Computed values

According to HSE06, Cd2Si2PAs3 (No. 1) (58% unlike-species pairs, P1 ordering) has a calculated band gap of 0.19 eV. At the r2SCAN level, ScHf3C2Se2 (No. 156) shows a formation energy of -1.38 eV per atom. At the rSCAN level, Al3In2N5 (Immm) (remark: doubtful: it includes the strain energy of another functional's geometry) shows a formation energy of -0.66 eV per atom. As measured, SrTiO3 (Pm-3m) has an electron mass of 1.8 mₑ (roughly, a density-of-states mass, at light doping, below 9 K, from the electronic specific heat, on Nb-doped single crystals). According to PBEsol, cubic SrTiO3 (Pm-3m) (+1.5% shear strain between [001] and [110]) has an electron effective mass of 0.56 electron masses. At the PBEsol level, CdIn2SiO6 (R3) shows an electron effective mass of 0.20 electron masses. According to PET-OMat-S+D3(BJ) (machine-learned potential), C4H8N2O2Se (No. 2) (pressure: 1.5 GPa) has a volume of 8.8 Å³ per atom. According to HSE06, Ti5NbIr6 (No. 71) has a density of states within about 0.4 eV of the Fermi level of 0.416 states/eV per atom. According to RPA@r2SCAN, W3Ta2MoAl2 (Pm) has a formation energy of -0.15 eV per atom.